DFT results

- Pb2SnTiO6 in #225: PBE+U (remark: doubtful) reciprocal of the direction-averaged inverse hole effective mass 1.532 mₑ
- NaLiTaNbO6 in R3: PBE (remark: doubtful) reciprocal of the direction-averaged inverse hole effective mass 3.073 mₑ
- PbSi5C6 in P3m1: GFN1-xTB (tight binding) reciprocal of the direction-averaged inverse hole effective mass 1.546 mₑ, VRH shear modulus G 116.4 GPa, E_Hill 288.4 GPa, stiffness matrix element C11 356.0 GPa, stiffness matrix element C12 112.7 GPa
- beta-B2HfO5, strained +6.75% in shear between [001] and [010]: PBE (remark: doubtful) reciprocal of the direction-averaged inverse hole effective mass 3.687 mₑ
- Al6PAs3Sb2 in #156, +1.6% biaxial strain in (10-10), no Poisson relaxation: PBE (remark: doubtful: the gap is so narrow that the bands may be inverted) reciprocal of the direction-averaged inverse hole effective mass 0.237 mₑ
- Li2H2SeO5 in #4, -0.8% uniaxial deformation along [001]: PBEsol (remark: doubtful) reciprocal of the direction-averaged inverse hole effective mass 6.225 mₑ
- Ba3ZrTi2O9 in #35: PBEsol (remark: doubtful) reciprocal of the direction-averaged inverse hole effective mass 1.174 mₑ
- Ga5Al3N8 in #8, ε = +2% along [001], all other strain components zero: PBEsol reciprocal of the direction-averaged inverse hole effective mass 0.548 mₑ, strain energy per atom 4.338 meV per atom, uniaxial stress (tension positive) 6.415 GPa
- wurtzite ZnS in P63mc, -1.5% uniaxial strain along [1-100]: PBE reciprocal of the direction-averaged inverse hole effective mass 0.462 mₑ, strain energy per atom 1.331 meV per atom, uniaxial stress (tension positive) -1.318 GPa [experiment: unstrained ZnS (P63mc): hole mass 1.4 m_e (along c, top)]
- Rb2Sr2Cl3I3 in #47: rev-vdW-DF2 reciprocal of the direction-averaged inverse hole effective mass 2.008 mₑ, VRH shear modulus G 8.37 GPa, E_Hill 21.82 GPa, polycrystalline Poisson's ratio ν (Hill average) 0.303, polycrystalline longitudinal elastic wave velocity v_l 3.062 km s⁻¹
- silver selenide (Ag2Se) in #224: r²SCAN reciprocal of the direction-averaged inverse hole effective mass 0.793 mₑ, stiffness matrix element C11 41.37 GPa, stiffness matrix element C12 42.03 GPa, stiffness matrix element C44 -1.48 GPa [experiment: Ag2Se (P212121): hole mass 0.54 m_e]
- rock-salt cesium fluoride in #225: revPBE reciprocal of the direction-averaged inverse hole effective mass 2.304 mₑ
- ScAlN2 in #166, +2% biaxial strain in (0001), no Poisson relaxation: LDA reciprocal of the direction-averaged inverse hole effective mass 0.442 mₑ, mean in-plane stress σ_∥ (positive = tensile) 11.53 GPa
- tungsten ditelluride (WTe2), atomically thin sheet, +3% uniaxial strain along the shortest lattice vector, other dimensions fixed: PBE reciprocal of the direction-averaged inverse hole effective mass 0.388 mₑ, strain energy per atom 8.288 meV per atom, σ_2D (uniaxial, tensile positive) 2.350 N/m
- Ti2SiO6 in C2, -3% uniaxial strain along [001], other dimensions held: PBEsol (remark: doubtful) reciprocal of the direction-averaged inverse hole effective mass 2.120 mₑ
- Na3Cl2Br in #187: PBE+D3(BJ) reciprocal of the direction-averaged inverse hole effective mass 1.091 mₑ
- sodium tetrabromogallate (NaGaBr4) in #63: PBE+D3(BJ) reciprocal of the direction-averaged inverse hole effective mass 2.027 mₑ
- cesium lithium chromate (CsLiCrO4) in #216: r²SCAN (remark: doubtful) reciprocal of the direction-averaged inverse hole effective mass 2.759 mₑ
- AlB7N8 in #8: PBE+D3(BJ) (remark: doubtful) reciprocal of the direction-averaged inverse hole effective mass 1.082 mₑ
- TiO2-II in Pbcn, -1% biaxial strain in the (100) plane: GFN1-xTB (tight binding) reciprocal of the direction-averaged inverse hole effective mass 1.030 mₑ, strain energy per atom 1.907 meV per atom, mean in-plane stress σ_∥ (positive = tensile) -3.314 GPa [experiment: unstrained TiO2 (anatase, I41/amd): hole mass 0.8 m_e]
- TiSn3S3Se5 in #156: vdW-DF-cx (remark: doubtful: the gap is so narrow that the bands may be inverted) reciprocal of the direction-averaged inverse hole effective mass 0.764 mₑ
- InGaAlAs3 in Imm2: PBEsol reciprocal of the direction-averaged inverse hole effective mass 0.087 mₑ
- lutetium(III) telluride (Lu2Te3) in #167: TPSS (remark: doubtful: the result may have an error that comes from the set-up or the analysis) reciprocal of the direction-averaged inverse hole effective mass 0.184 mₑ
- HfZrSi2O8 in C2/m: r²SCAN (remark: doubtful) reciprocal of the direction-averaged inverse hole effective mass 2.555 mₑ